{"compound": "monoclinic PbSnS₂", "space_group": "P2₁/m", "system": "two-dimensional crystal, 3-layer slab", "method": "HSE06", "remark": "doubtful: the cells may differ in a second way, such as a distortion that only some of them made, so their differences needn't come from the stated change", "calculated band gap E_g [eV]": 1.55, "observed": "bulk PbSnS2 (Pnma): optical gap 1.05 eV"}
{"compound": "HgZnTe2", "space_group": "R3m", "system": "(11-20) surface, 6.7 Å film", "method": "HSE06", "calculated band gap E_g [eV]": 1.83}
{"compound": "TaAl4", "space_group": "C2/m", "method": "WC", "calculated band gap E_g [eV]": 0.00}
{"compound": "monoclinic SnSSe", "space_group": "C2/m", "method": "HSE06", "calculated band gap E_g [eV]": 1.46, "observed": "SnSSe (alloy, P-3m1): band gap 1.59 eV (nanostructure, diffuse reflectance)"}
{"compound": "cubic cadmium telluride(110)", "system": "t_film = 9.2 Å", "method": "PBEsol", "calculated band gap E_g [eV]": 1.43, "observed": "bulk CdTe (F-43m): band gap 1.47 eV (300 K)"}
{"compound": "L21 NbNi₂Al(110)", "system": "t_film = 4.2 Å", "method": "r2SCAN", "calculated band gap E_g [eV]": 0.00, "observed": "bulk NbNi2Al (Fm-3m): band gap 0 eV (a metal, no gap)"}
{"compound": "rock-salt calcium selenide(001)", "space_group": "Fm3̄m", "system": "t_film = 8.8 Å", "method": "PBE+D3", "calculated band gap E_g [eV]": 2.44, "observed": "bulk CaSe (Fm-3m): band gap 3.85 eV"}
{"compound": "CdO", "space_group": "Fm-3m", "system": "(110) surface, 11.7 Å film", "method": "HSE06", "calculated band gap E_g [eV]": 0.40, "observed": "bulk CdO (Fm-3m): band gap 0.84 eV (100 K, thermoreflectance)"}